Experiment gives ZrO2 (P21/c) a volume of 11.72 Å³/atom (diffraction).
Task: estimate the rigid-ion Morse (force field) result for anatase-type ZrO2 (I41/amd).
Answer: volume per atom 14.2 A^3/atom

Q: What does GGA-PBE give for Nowotny–Juza lithium zinc phosphide (ε_biax = +2% in the (001) plane, all other strains zero)?
A: The min. optical phonon freq. at Γ (imag. as negative) is 208.5 1/cm.

Q: What does AM05 give for Bi3Pb (Cm) (remark: doubtful)?
A: The mean Fermi velocity ⟨v_F⟩ is 8.413 10⁵ m/s.

Q: What does GGA-PBEsol give for Hf2TaNbC4 (I4/mmm) (remark: doubtful: it includes the strain energy of another functional's geometry)?
A: The energy relative to the ordered P4/mmm structure is 4.471 meV atom⁻¹.

Task: estimate the r2SCAN meta-GGA result for InCuGa2O4 (indium copper gallium oxide) (#187) (+2.25% shear, axes [0001] and [11-20]).
Answer: energy difference ΔE with respect to the unstrained lattice 0.775 meV atom⁻¹ and shearing stress (τ) 0.926 GPa

Task: estimate the GGA-PBE result for TaNbAsP (#44) (ε_biax = +2% in the (001) plane, all other strains zero).
Answer: mean density of states in a window of roughly ±0.2 eV centred on E_F 0.184 states/eV per atom, energy difference ΔE with respect to the unstrained lattice 17.73 meV atom⁻¹ and ⟨σ_∥⟩ (tension positive) 8.294 GPa

Q: What does rev-vdW-DF2 give for TaAsF (#156)?
A: The c44 is -9.02 GPa.

Task: estimate the GGA-PBEsol result for the Ti-W-Al compound TiWAl6 (#65).
Answer: mean density of states in a window of roughly ±0.2 eV centred on E_F 0.248 states/eV per atom